{"compound": "In4GeS3", "space_group": "I4/mmm", "system": "(100) surface, 5.6 Å film", "method": "BEEF-vdW", "remark": "doubtful: it includes the strain energy of another functional's geometry", "specific surface energy [J/m^2]": 0.24}
{"compound": "delafossite AgAlO2", "space_group": "R-3m", "system": "V substituting for Ag, 1 in 7", "method": "r²SCAN", "cell parameter a [angstrom]": 2.879, "c [angstrom]": 18.36, "average distance from the dopant site to its 2 nearest neighbors [angstrom]": 2.013, "volume change per atom [%]": -0.122}
{"compound": "Ge3N4", "space_group": "I41/amd", "system": "point defect Nb_{Ge} (4-fold site), 1 out of 12", "method": "LDA", "calculated largest eigenvalue gap in the neighborhood of the Fermi level [eV]": 1.740, "calculated energy gap between occupied and unoccupied states [eV]": 0.000}
{"compound": "MgLa2Zn", "space_group": "P4/mmm", "method": "PBEsol", "electronic density of states near the Fermi level (within about 0.2 eV) [states/eV per atom]": 0.899, "⟨vF⟩ [10⁵ m/s]": 3.279, "GH [GPa]": 21.69, "E_VRH [GPa]": 55.71, "elastic modulus C11 [GPa]": 59.01, "elastic modulus C12 [GPa]": 38.78}
{"compound": "Y6ScInN8", "space_group": "P2/m", "system": "neutral Y vacancy (site 4 of 4), 32-atom cell", "method": "PBEsol", "remark": "doubtful: the moment doesn't fit the electron count, so bands are partly filled on this k-mesh", "net spin magnetization integrated over the cell [Bohr magnetons]": 2.329, "largest atomic spin magnetic moment [Bohr magnetons]": 0.243}
{"compound": "Sc3Al2N5", "space_group": "R-3m", "system": "point defect S_{N} (site 3 of 3), 1 out of 20", "method": "r²SCAN", "ΔE_sub [eV]": 2.36}
{"compound": "BaMgF4(010) slab", "space_group": "Cmcm", "system": "21.6 Å slab", "method": "HISS+SOC", "calculated electronic band gap [eV]": 9.77, "lab value": "bulk BaMgF4 (Cmc21): optical gap = 9.5 eV (absorption onset from transmission and excitation spectra)"}
{"compound": "HfNi2Te3", "space_group": "C2/m", "method": "PET-OMat-S (machine-learned potential)", "remark": "without LO-TO splitting", "highest optical phonon frequency at Γ [cm⁻¹]": 221}